Simulation summary

monoclinic Sr2ScNbO6 in No. 12
functional: PBEsol
min. optical phonon freq. at Γ (imag. as negative): 61.03 cm^-1
average electronic part of the relative permittivity: 4.989
directionally averaged long-wavelength refractive index: 2.234

trigonal TaSi5C6 in No. 156
functional: PET-OMat-S (machine-learned potential)
min. optical phonon freq. at Γ (imag. as negative): 72.44 cm^-1

rhombohedral ordered Mg0.5Zn0.5O in No. 166
functional: revM06
calculated Eg: 6.36 eV
experiment: Mg0.5Zn0.5O (alloy, P63mc): band gap = 4.5 eV (film)

SrB2O4 in Cccm
functional: PBEsol
mean atomic volume: 10.6 Å^3/atom
experiment: SrB2O4 (Pbcn): volume = 12.26 Å³/atom (293 K, diffraction)

monoclinic ordered LiAlS1.5Se0.5 in No. 5
functional: r2SCAN
average distance from Al to its 4 nearest neighbors: 2.293 Å

BeCu2SnTe4 in I-4
functional: HISS
calculated minimum vertical band gap: 1.515 eV
hole effective mass (harmonic mean over directions): 0.235 m_e

rhombohedral LaZrAs2 in No. 166
functional: HSE06
remark: without LO-TO splitting
maximum zone-center phonon frequency (no LO-TO splitting): 225 cm^-1

orthorhombic Y3TiN4 in No. 65, on the lattice of Y3ZrN4
functional: r2SCAN-L
D(E) averaged from about 0.2 eV below to about 0.2 eV above EF: 0.238 states/eV per atom

orthorhombic ordered AlP0.25As0.25Sb0.5 in No. 25
functional: PBEsol
longitudinal sound velocity vl (polycrystalline): 5.403 km/s
S-wave velocity of the polycrystalline material: 3.004 km/s
Debye temperature from elastic wave velocities: 339.9 K

monoclinic AuSn in No. 11
functional: LDA
remark: without LO-TO splitting
maximum zone-center phonon frequency (no LO-TO splitting): 160 cm^-1

MoAu2Cu in P4/mmm
functional: mBEEF
remark: doubtful
average vF: 4.550 10⁵ m/s

tetragonal NiZn3 in No. 139
functional: r2SCAN
phonon-induced electrical resistivity parallel to the basal plane at room temperature: 7.782 μΩ·cm
phonon contribution to the c-axis resistivity at room temperature: 12.59 μΩ·cm
total EPC strength λ: 0.299
electronic mean free path ℓ at room temperature: 12.84 nm

cubic MnGa in No. 198
functional: MACE-MPA-0 (machine-learned potential)
remark: without LO-TO splitting
maximum zone-center phonon frequency (no LO-TO splitting): 230 cm^-1

Rb4HClBr2 in P2/m, -3% uniaxial strain along [001]
functional: CHGNet 0.3.0+D3(BJ) (machine-learned potential)
E_strain: 1.193 meV atom⁻¹
uniaxial normal stress (compression negative): -0.295 GPa

tetragonal ZrTiAs in No. 139, at 15 GPa
functional: PBEsol
remark: without LO-TO splitting
maximum zone-center phonon frequency (no LO-TO splitting): 391 cm^-1

triclinic scandium dioxide in No. 2, +1% uniaxial strain along [001]
functional: optB88-vdW
D(E) averaged from about 0.2 eV below to about 0.2 eV above EF: 0.326 states/eV per atom

rhombohedral ordered Cd0.5Hg0.5S0.5Te0.5 in No. 160
functional: PBEsol
calculated Eg: 0.00 eV

Ti2NbAu in Fm-3m
functional: PBEsol
resistivity ρ at 300 K: 19.2 μΩ·cm

MnCoIrSn in Pmmm
functional: WC
magnetic moment: 1.13 Bohr magnetons per atom

rhombohedral ordered PbSe0.5Te0.5 in No. 166
functional: PBEsol
cell length a: 4.434 Å
c-axis lattice parameter: 21.71 Å
theoretical density: 8.369 g/cm3
average nearest-neighbor distance ⟨dNN⟩: 3.102 Å

orthorhombic AgBiSnS4 in No. 74
functional: HSE06
calculated Eg: 0.83 eV

monoclinic ordered Rb0.5K1.5TlI3 in No. 5
functional: LDA
remark: doubtful
effective mass of electrons: 0.36 m_e

monoclinic BaCdB2O5 in No. 5, on the lattice of BaMgB2O5
functional: PBEsol
static k value: 9.3

Cd4Hg2Se2TeS3 in C2, at 4 GPa
functional: HSE06
cell length a: 5.979 Å
unit cell dimension b: 17.79 Å
c-axis lattice parameter: 5.974 Å
theoretical density: 6.443 g/cm3
average nearest-neighbor distance ⟨dNN⟩: 2.542 Å
minimum distance from Cd to its nearest neighbors: 2.502 Å